8H-SZn, Se atom occupying a S lattice site (site 2 of 4), 1 out of 24; GGA-PBEsol; lattice constant a: 3.790 Å; lattice constant c: 24.79 Å; mean distance from the doped site to its 4 nearest neighbours: 2.410 Å; change in volume per atom: 0.670 %
GdCl3 (P63/m); GGA-PBE; lattice constant a: 7.563 Å; lattice constant c: 4.056 Å; vs experiment: a = 7.36, c = 4.11 Å (hexagonal)
rhombohedral NSr2 (R-3m, rhombohedral); GGA-PBEsol; lattice constant a: 3.798 Å; lattice constant c: 20.66 Å; density: 3.652 g/cm³; mean distance to the nearest neighbour: 2.582 Å; shortest distance between two atoms: 2.582 Å; vs experiment: a = 3.85 Å, density = 3.547 g/cm³ (X-ray)
cubic ordered HgSe0.25S0.75 (P-43m, cubic); GGA-PBEsol; lattice constant a: 5.953 Å
monoclinic Se4SnZr (P2/m, monoclinic), Sb atom occupying a Sn lattice site, -3% biaxial strain in the (100) plane ({0001} of the parent hexagonal lattice), 1 in 4 substituted; PBE+D3(BJ); lattice constant a: 6.146 Å; lattice constant b: 3.657 Å; lattice constant c: 6.509 Å; mean distance from the doped site to its 6 nearest neighbours: 2.722 Å; change in volume per atom: 0.251 %
orthorhombic ordered W0.6Mo0.4 (Fmmm, orthorhombic); GGA-PBEsol; lattice constant a: 3.144 Å; lattice constant b: 4.450 Å; lattice constant c: 22.25 Å; density: 15.86 g/cm³; mean distance to the nearest neighbour: 2.718 Å; shortest distance between two atoms: 2.712 Å
tetragonal Sb2Ti (I4/mcm, tetragonal); r²SCAN; lattice constant a: 6.702 Å; lattice constant c: 5.799 Å; density: 7.432 g/cm³; mean distance to the nearest neighbour: 2.885 Å; shortest distance between two atoms: 2.878 Å; vs experiment: a = 6.66, c = 5.81 Å (CuAl2 type)
trigonal SSeTeZn3 (P3m1, trigonal); GGA-PBE; lattice constant a: 4.098 Å; lattice constant c: 10.03 Å
PdNi2 (I4/mmm), Zn substituting for Ni, 1 in 18; GGA-PBE; lattice constant a: 2.662 Å; lattice constant c: 10.64 Å; mean distance from the doped site to its 12 nearest neighbours: 2.607 Å; change in volume per atom: 0.643 %
monoclinic AlGaO6Sc2 (Cm, monoclinic), N atom occupying an O lattice site (next to 1 Al, 1 Ga and 2 Sc), 1 out of 24; r²SCAN; lattice constant a: 11.88 Å; lattice constant b: 3.061 Å; lattice constant c: 6.359 Å; mean distance from the doped site to its 4 nearest neighbours: 2.072 Å; change in volume per atom: 0.580 %
3R-WS2 (R3m), V substituting for W, 8.33% V; PBE+D3(BJ); lattice constant a: 3.161 Å; lattice constant c: 17.84 Å; mean distance from the doped site to its 6 nearest neighbours: 2.352 Å; change in volume per atom: -1.164 %
matlockite-type BaClF (P4/nmm, tetragonal), Br atom occupying a Cl lattice site, 1 out of 8; GGA-PBEsol; lattice constant a: 4.383 Å; lattice constant c: 7.224 Å; mean distance from the doped site to its 9 nearest neighbours: 3.330 Å; change in volume per atom: 1.114 %
triclinic CN5Ti6 (P-1, triclinic); r²SCAN; lattice constant a: 3.003 Å; lattice constant b: 5.205 Å; lattice constant c: 7.944 Å
tetragonal Al3BN4 (P-42m, tetragonal), Be atom occupying an Al lattice site (site 2 of 2), (001)-oriented, in-plane biaxial strain of +2.4%, 1 of 12 sites doped; GGA-PBEsol; lattice constant a: 4.296 Å; lattice constant c: 4.031 Å; mean distance from the doped site to its 4 nearest neighbours: 1.840 Å; change in volume per atom: -1.548 %
rhombohedral BiSb3Se6 (R3m, rhombohedral), Br atom occupying a Se lattice site (site 2 of 6), 4.17% Br substitution; PBE+D3(BJ); lattice constant a: 4.073 Å; lattice constant c: 56.40 Å; mean distance from the doped site to its 3 nearest neighbours: 2.976 Å; change in volume per atom: 1.303 %
rhombohedral B6Ba (R-3m, rhombohedral), ε_biaxial = +3%, strain plane (111); GGA-PBEsol; lattice constant a: 6.186 Å; lattice constant c: 7.239 Å
GeBiSbSe4, P substituting for Se (next to 3 Bi and 3 Sb) in a sheet, 1 in 16; GGA-PBEsol; lattice constant a: 3.965 Å; height between the outermost atoms: 10.30 Å; mean distance from the doped site to its 6 nearest neighbours: 2.885 Å; change in area per atom: -1.183 %
tetragonal AsFe2Li2P (P4mm, tetragonal); GGA-PBE; lattice constant a: 3.737 Å; lattice constant c: 5.994 Å
rhombohedral Al2N7Sc5 (R-3m, rhombohedral), O atom occupying a N lattice site (site 3 of 4), 14.3% O substitution; GGA-PBE; lattice constant a: 3.107 Å; lattice constant c: 53.49 Å; mean distance from the doped site to its 6 nearest neighbours: 2.263 Å; change in volume per atom: 0.174 %
trigonal AlGa2P2Sb (P3m1, trigonal), Sn atom occupying a P lattice site (next to 1 Al and 3 Ga), 1 out of 8; GGA-PBEsol; lattice constant a: 4.028 Å; lattice constant c: 10.02 Å; mean distance from the doped site to its 4 nearest neighbours: 2.553 Å; change in volume per atom: 2.531 %
Ta3TiC4 (Pm-3m), W substituting for Ti, 25% W; GGA-PBE; lattice constant a: 4.449 Å; mean distance from the doped site to its 6 nearest neighbours: 2.239 Å; change in volume per atom: 0.143 %
monoclinic Al2GaN3 (Cm, monoclinic), Si atom occupying a Ga lattice site (site 2 of 2), 1 out of 6; GGA-PBE; lattice constant a: 11.59 Å; lattice constant b: 3.158 Å; lattice constant c: 7.472 Å; mean distance from the doped site to its 4 nearest neighbours: 1.789 Å; change in volume per atom: 0.046 %
MgZnO2 (Cm), Li substituting for Mg, under -2% of biaxial strain in the (10-10) plane, 25% Li; GGA-PBE; lattice constant a: 5.776 Å; lattice constant b: 3.234 Å; lattice constant c: 5.103 Å; mean distance from the doped site to its 4 nearest neighbours: 1.993 Å; change in volume per atom: -0.956 %
hexagonal MoN2Zr (P-6m2, hexagonal); GGA-PBEsol; lattice constant a: 2.940 Å; lattice constant c: 5.827 Å
trigonal BeCdHgSe3 (P3m1, trigonal); r²SCAN; lattice constant a: 4.087 Å; lattice constant c: 10.35 Å; density: 6.204 g/cm³; mean distance to the nearest neighbour: 2.438 Å; shortest distance between two atoms: 2.189 Å
tetragonal MnO6Sr2Ti (P4/mmm, tetragonal), vanadium atom occupying a Ti lattice site, 1 out of 4; GGA-PBEsol (remark: not the ground state); lattice constant a: 3.857 Å; lattice constant c: 7.601 Å; mean distance from the doped site to its 6 nearest neighbours: 1.877 Å; change in volume per atom: 0.082 %
Cd6S3SeTe2 (P3m1), Zn substituting for Cd (site 3 of 6), 1 in 18; GGA-PBEsol; lattice constant a: 4.285 Å; lattice constant c: 21.10 Å; mean distance from the doped site to its 4 nearest neighbours: 2.473 Å; change in volume per atom: -1.259 %
Hf4SSe4Te3, two-dimensional structure; GGA-PBEsol; lattice constant a: 7.502 Å; mean distance to the nearest neighbour: 2.656 Å; height between the outermost atoms: 3.404 Å; mean distance from Hf to its 6 nearest neighbours: 2.716 Å
chalcopyrite CuInTe2; GGA-PBEsol; lattice constant a: 6.187 Å; lattice constant c: 12.40 Å; density: 6.067 g/cm³; mean distance to the nearest neighbour: 2.623 Å; shortest distance between two atoms: 2.559 Å; vs experiment: a = 6.179, c = 12.36 Å (tetragonal), density = 6.1 g/cm³ (chalcopyrite)
tetragonal ordered K0.5Na0.5H (P4/mmm, tetragonal), Sr atom occupying a K lattice site, 25% Sr substitution; LDA; lattice constant a: 3.625 Å; lattice constant c: 5.097 Å; mean distance from the doped site to its 6 nearest neighbours: 2.450 Å; change in volume per atom: -1.127 %
ScIn2GaO6 (R3); GGA-PBEsol; lattice constant a: 5.347 Å; lattice constant c: 14.17 Å
InGa2Al2As5 (Cm), Mg substituting for Ga (site 1 of 2), 1 in 6; GGA-PBEsol; lattice constant a: 7.067 Å; lattice constant b: 4.084 Å; lattice constant c: 16.85 Å; mean distance from the doped site to its 4 nearest neighbours: 2.564 Å; change in volume per atom: 0.901 %